Computed values

Crystal; Symmetry; System; Functional; Remark; Result; observed
orthorhombic ordered Ge0.5Sn0.5O; Cmc21; -; HSE06@PBE; -; theoretical smallest direct gap 2.917 eV; -
Ca2FeMoBi4; P-4m2; at 6 GPa; DFT-PBE; -; "lattice constant a 4.324 Å; lattice constant c 10.26 Å; density 9.239 g/cm³; mean distance to the nearest neighbour 2.948 Å; shortest distance from Mo to its first shell of neighbours 2.778 Å; longest distance from Mo to its first shell of neighbours 3.058 Å"; -
orthorhombic CoPt3Cu3; Imm2; -; DFT-PBEsol; -; "lattice constant a 2.664 Å; lattice constant b 3.683 Å; lattice constant c 18.61 Å; density 15.18 g/cm³; mean distance to the nearest neighbour 2.500 Å; shortest distance from Co to its first shell of neighbours 2.470 Å"; -
cubic SrZrO3; Pm-3m; -; HSE06@PBE; -; theoretical band gap 5.17 eV; -
MoSeTe; -; freestanding sheet; DFT-PBEsol; doubtful; electron affinity 4.14 eV; -
trigonal WMo2S4Se2; P3m1; +2.25% strain applied along the [1-100] axis; PBE0@PBE; -; theoretical band gap 1.65 eV; -
Fe2CoPt2; I4mm; -; revTPSS; -; magnetic moment 1.60 μB per atom; -
monoclinic BiSc3N4; C2/m; at the lattice parameters of YSc3N4; DFT-PBEsol; -; "mean distance to the nearest neighbour 2.197 Å; mean distance from the Bi site to its 6 nearest neighbours 2.428 Å"; -
Sc2Ge2Te5; P-3m1; +1.6% biaxial strain in the (0001) plane, other dimensions held; rev-vdW-DF2; -; "mean distance to the nearest neighbour 2.937 Å; shortest distance from Sc to its first shell of neighbours 2.858 Å; longest distance from Sc to its first shell of neighbours 3.091 Å"; -
ZnO; F-43m; -; PW91; -; volume 12.3 Å³ per atom; ZnO (P63mc): volume 11.90 Å³/atom (293 K, diffraction)
trigonal Mg2Cu2S3Se; P3m1; -; DFT-PBEsol; -; "density 3.563 g/cm³; mean distance to the nearest neighbour 2.313 Å; lattice constant a 3.845 Å; lattice constant c 12.77 Å; mean distance from the Cu site to its 4 nearest neighbours 2.313 Å"; -
LiNbO3-type LiTaO3; -; under biaxial strain of +1% in the (0001) plane, other dimensions fixed; DFT-PBE; -; "energy relative to the unstrained cell 1.457 meV/atom; mean in-plane stress, positive in tension 2.562 GPa"; -
Pt3Zn3AlPb; Amm2; -; MACE-MPA-0 (machine-learned potential); "doubtful: it relaxed to a cell whose proportions differ from the given one's by over 8%; without LO-TO splitting"; highest zone-center phonon 264 cm⁻¹; -
rhombohedral BAlP2; R3m; -; DFT-PBEsol; -; static dielectric constant 11.0; -
MoS2; -; freestanding sheet, +1% uniaxial strain along the shortest lattice vector; PET-OMAD-S (machine-learned potential); -; "energy relative to the unstrained cell 0.969 meV/atom; uniaxial stress, positive in tension 1.116 N/m"; -
trigonal MgCuO2; P3m1; -; DFT-PBEsol; -; spin polarisation near the Fermi level -29.75 %; -
tetragonal BAlN2; P-4m2; -; DFT-PBE; -; volume 8.2 Å³ per atom; -
ZrMoCoSi2; I-4m2; +1% biaxial strain in the (001) plane; LAK; -; magnetic moment 0.55 μB per atom; -
InSe; -; sheet, +1% uniaxial strain along a shortest lattice vector; hybrid DFT (HSE06); -; theoretical band gap 2.40 eV; -
hexagonal Ta5Si3; P63/mcm; -; MACE-MPA-0 (machine-learned potential); -; energy relative to the Fmmm structure 95.26 meV/atom; -
monoclinic RuCo2NiSi8; P2/m; -; DFT-PBE; -; density of states within about 0.4 eV of the Fermi level 0.338 states/eV per atom; -
orthorhombic SnSi2O6; C222; -; hybrid DFT (HSE06); -; theoretical band gap 5.13 eV; -
hexagonal TaWCo6; P-6m2; -3% strain applied along the [0001] axis; DFT-PBE; -; density of states within about 0.2 eV of the Fermi level 0.892 states/eV per atom; -
In2O3; P3121; -; DFT (r2SCAN); -; "lattice constant a 5.365 Å; lattice constant c 7.389 Å; density 7.508 g/cm³; mean distance to the nearest neighbour 2.137 Å; shortest distance from O to its first shell of neighbours 2.123 Å; longest distance from O to its first shell of neighbours 2.248 Å"; In2O3 (cubic, Ia-3): density 7.117 g/cm³